compound & symmetry & case & measured & functional & remark & result \\
\hline
δ-WN & P-6m2 & - & - & r²SCAN & - & mean density of states in a window of roughly ±0.2 eV centred on E$_{F}$ 0.494 states/eV per atom; ⟨v$_{F}$⟩ 7.288 10⁵ m/s \\
VNbCP & P-6m2 & -2.4% biaxial strain in the (10-10) plane, other dimensions held & - & GGA-PBEsol & - & mean density of states in a window of roughly ±0.2 eV centred on E$_{F}$ 0.360 states/eV per atom; E$_{strain}$ 26.94 meV per atom; mean biaxial stress (tension positive) -15.63 GPa \\
Ni3Co3Al2 & P-6m2 & - & - & vdW-DF2 & - & mean density of states in a window of roughly ±0.2 eV centred on E$_{F}$ 1.224 states/eV per atom; spin polarization P close to the Fermi level -74.82 %; largest on-site spin moment 1.336 Bohr magnetons \\
tin phosphide Sn$_{2}$P & I4$_{1}$/amd, no. 141 & (001) biaxial strain, ε$_{∥}$ = +2.25%, ε$_{⊥}$ = 0 & - & GGA-PBE & - & mean density of states in a window of roughly ±0.2 eV centred on E$_{F}$ 0.426 states/eV per atom; E$_{strain}$ 9.727 meV per atom; mean biaxial stress (tension positive) 2.620 GPa \\
Sc2In & P63/mmc & - & - & r²SCAN & - & mean density of states in a window of roughly ±0.2 eV centred on E$_{F}$ 1.367 states/eV per atom \\
Si$_{2}$GeSn & P3m1, no. 156 & (0001) biaxial strain, ε = -1.5% & - & rVV10 & - & mean density of states in a window of roughly ±0.2 eV centred on E$_{F}$ 0.267 states/eV per atom; E$_{strain}$ 4.092 meV per atom; mean biaxial stress (tension positive) -1.741 GPa \\
yttrium niobium selenide YNbSe$_{4}$ & P-6m2, no. 187 & lattice parameters set to ScNbSe$_{4}$ values & - & LDA & - & mean density of states in a window of roughly ±0.2 eV centred on E$_{F}$ 0.987 states/eV per atom \\
iron nickel telluride FeNiTe$_{2}$ & P-3m1, no. 164 & (11-20) biaxial strain, ε = -3.6% & - & GGA-PBE & - & mean density of states in a window of roughly ±0.2 eV centred on E$_{F}$ 0.881 states/eV per atom; ⟨v$_{F}$⟩ 3.219 10⁵ m/s; E$_{strain}$ 29.22 meV per atom; mean biaxial stress (tension positive) -7.427 GPa \\
molybdenum rhenium selenide MoReSe$_{4}$ & P-6m2, no. 187 & under 1.5 GPa pressure & - & LDA & - & mean density of states in a window of roughly ±0.2 eV centred on E$_{F}$ 0.516 states/eV per atom \\
Li$_{2}$Zn intermetallic & P6/mmm, no. 191 & - & - & LDA & - & mean density of states in a window of roughly ±0.2 eV centred on E$_{F}$ 0.381 states/eV per atom; ⟨v$_{F}$⟩ 8.199 10⁵ m/s; Voigt–Reuss–Hill shear modulus 21.71 GPa; Young's modulus E in the Hill approximation 54.77 GPa; single-crystal elastic constant C11 73.57 GPa; single-crystal elastic constant C12 19.69 GPa \\
Ni2Sn & P63/mmc & at 10 GPa & - & LDA & - & mean density of states in a window of roughly ±0.2 eV centred on E$_{F}$ 0.561 states/eV per atom \\
InSbSe$_{3}$ & Immm, no. 71 & - & - & GGA-PBE & - & mean density of states in a window of roughly ±0.2 eV centred on E$_{F}$ 0.358 states/eV per atom \\
TaVS5 & Pm & at 9 GPa & - & LDA & - & mean density of states in a window of roughly ±0.2 eV centred on E$_{F}$ 0.533 states/eV per atom \\
B2 OsSi & - & +1.5% shear deformation between [110] and [001] & - & r²SCAN & doubtful & mean density of states in a window of roughly ±0.2 eV centred on E$_{F}$ 0.139 states/eV per atom \\
L10 FeNi & - & relaxed from Cmmm & FeNi (alloy, Fm-3m): ordered moment 2.6 μB (for Fe, neutron diffuse scattering) & PW91 & - & mean density of states in a window of roughly ±0.2 eV centred on E$_{F}$ 0.636 states/eV per atom; ⟨v$_{F}$⟩ 4.677 10⁵ m/s; spin polarization P close to the Fermi level -41.42 %; largest on-site spin moment 2.655 Bohr magnetons \\
Cu$_{6}$AlGa intermetallic & Pmm2, no. 25 & - & - & PW91 & - & mean density of states in a window of roughly ±0.2 eV centred on E$_{F}$ 0.322 states/eV per atom \\
Ge$_{3}$SiC$_{2}$ & P3m1, no. 156 & under 3 GPa pressure & - & r2SCAN+SOC & - & mean density of states in a window of roughly ±0.2 eV centred on E$_{F}$ 0.279 states/eV per atom \\
Ba2BiTaO6 & P4/mmm & on the lattice of Pb2BiTaO6 & - & GGA-PBE & doubtful & mean density of states in a window of roughly ±0.2 eV centred on E$_{F}$ 0.106 states/eV per atom \\
Pd$_{2}$Co$_{3}$ intermetallic & R-3m, no. 166 & - & - & GGA-PBEsol & - & mean density of states in a window of roughly ±0.2 eV centred on E$_{F}$ 1.032 states/eV per atom; spin polarization P close to the Fermi level -69.48 %; largest on-site spin moment 1.976 Bohr magnetons \\
CoNiSnSi & P4mm & -1.5% biaxial strain in the (001) plane & - & r²SCAN & doubtful & mean density of states in a window of roughly ±0.2 eV centred on E$_{F}$ 0.517 states/eV per atom \\
Si$_{2}$CGe & P3m1, no. 156 & uniaxial strain ε = -1.2% along [0001] & - & GFN1-xTB (tight binding) & - & mean density of states in a window of roughly ±0.2 eV centred on E$_{F}$ 0.056 states/eV per atom; E$_{strain}$ 1.780 meV per atom; longitudinal stress in uniaxial tension (+) or compression (−) -2.891 GPa \\
MoHfTe4 & P-6m2 & on the lattice of MoReTe4 & - & rev-vdW-DF2 & - & mean density of states in a window of roughly ±0.2 eV centred on E$_{F}$ 0.352 states/eV per atom \\
iron boride FeB & Pnma, no. 62 & uniaxial strain ε = -2.4% along [010] & unstrained FeB (Pnma): ordered moment 1.1 μB (for Fe, 4 K, magnetisation) & GGA-PBEsol & - & mean density of states in a window of roughly ±0.2 eV centred on E$_{F}$ 0.753 states/eV per atom; spin polarization P close to the Fermi level -75.52 %; largest on-site spin moment 1.186 Bohr magnetons; E$_{strain}$ 3.578 meV per atom; longitudinal stress in uniaxial tension (+) or compression (−) -6.312 GPa \\
AgC12 & - & sheet & - & GGA-PBEsol & - & mean density of states in a window of roughly ±0.2 eV centred on E$_{F}$ 0.076 states/eV per atom \\